| crystal | symmetry | case | functional | remark | result | experiment |
|---|---|---|---|---|---|---|
| Hg2Mg5S4Se3 | No. 160 | - | r²SCAN | - | a 4.143 Å; unit-cell edge length c 70.89 Å; density 4.198 g cm⁻³; mean distance to the closest neighbouring atom 2.511 Å | - |
| γ-molybdenum monocarbide | No. 187 | - | LDA | - | formation enthalpy -0.27 eV/atom | formation enthalpy -8.4 kJ/mol (simple hexagonal, 298 K) |
| Ca7O2Sb3 | No. 139 | lattice fixed to that of Ca7Bi3O2 | MACE-MPA-0 (machine-learned potential) | - | K_0 38 GPa | - |
| Zr3Nb3N4O6 | Amm2 | - | r²SCAN | - | volume per atom 13.6 Å3/atom | - |
| Ca2O10Sb2U | No. 12 | - | SevenNet-0 (machine-learned potential) | - | minimum optical phonon frequency ω_min at the Γ point (imaginary modes negative) -132.1 1/cm | - |
| Ga3SSe2 | No. 156 | - | MS2 | - | m_e* 0.23 m_0 | - |
| FeHf3Rh2 | No. 123 | (001)-plane biaxial strain: -1.2% | AM05 | doubtful | net spin moment 0.12 μ_B/atom | - |
| Ba2CaS3 | P-3m1 | - | HSE06 | - | calculated direct band gap 3.439 eV | - |
| Ge6SSeTe4 | No. 164 | - | MACE-MPA-0 (machine-learned potential) | without LO-TO splitting | ω_max(Γ) 193 1/cm | - |
| indium(II) sulfide | No. 58 | ε_[001] = +1.5%, uniaxial | TASK | - | m_h* (harmonic average over directions) 0.787 m_0 | - |
| LiZrPt2 | P4/mmm | - | TM | - | DOS within ~0.2 eV of E_F 0.341 states/eV per atom; average electron speed at the Fermi level 6.058 10⁵ m/s | - |
| Zr4GeCdC2 | P-6m2 | - | r²SCAN | - | a 3.342 Å; unit-cell edge length c 14.47 Å; density 6.812 g cm⁻³; mean distance to the closest neighbouring atom 2.488 Å | - |
| BInNP | No. 12 | - | r2SCAN+rVV10 | - | calculated energy gap 1.19 eV | - |
| FeZn2 | Pnma | - | PBEsol | - | net spin moment 0.70 μ_B/atom | - |
| Au8Ge | No. 139 | - | PBEsol | - | K_0 157 GPa | - |
| AgO2Tl | No. 166 | (11-20)-plane biaxial strain: +1.2% | HSE06 | doubtful | calculated energy gap 0.20 eV | - |
| tetragonal rutile tin(IV) oxide | - | (100)-plane biaxial strain: -1.5% | HSE06 | - | unit-cell edge length c 3.141 Å; density 7.020 g cm⁻³; mean distance to the closest neighbouring atom 2.046 Å; shortest Sn–neighbor distance in the first coordination shell 2.046 Å; longest center-to-vertex distance in the Sn coordination polyhedron 2.060 Å; ε_⊥ (normal to the (100) plane) 1.920 % | unstrained SnO2 (P42/mnm): density 6.95 g/cm³ (298 K); unstrained SnO2 (rutile, P42/mnm): a = 4.737, c = 3.186 Å (low temperature) |
| Bi6O12W | No. 148 | - | PET-OMat-S (machine-learned potential) | - | isotropic shear modulus μ (Hill approximation) 31.70 GPa; Hill Young's modulus E_H 83.23 GPa; c11 105.2 GPa; c12 46.89 GPa; c13 47.64 GPa; c33 195.1 GPa | - |
| As2Se2TiZr | No. 15 | - | PET-OMAD-S (machine-learned potential) | - | volume per atom 18.8 Å3/atom | - |
| HfIn2Pt12Zr | No. 139 | +4.5% (110) biaxial strain, out-of-plane dimension fixed | PET-MAD-S 1.6 (machine-learned potential) | - | E_strained − E_unstrained 70.94 meV/atom; ⟨σ_∥⟩ (tension positive) 14.44 GPa | - |
| Pt6Ta7 | No. 166 | - | MACE-MPA-0 (machine-learned potential) | - | formation enthalpy -0.46 eV/atom | - |
| S | Pnnm | -3% biaxial strain in the (001) plane | rev-vdW-DF2 | - | m_e* 0.54 m_0 | - |
| PoS2Sn6Te3 | No. 12 | ε_[010] = +0.75%, uniaxial | PET-MAD-S 1.6 (machine-learned potential) | - | volume per atom 30.8 Å3/atom | - |
| La2LiO6Ru | No. 14 | - | HSE06 | - | highest spin moment of any atom 2.125 μB | ordered moment 2.2 μB (powder, for Ru, neutron diffraction) |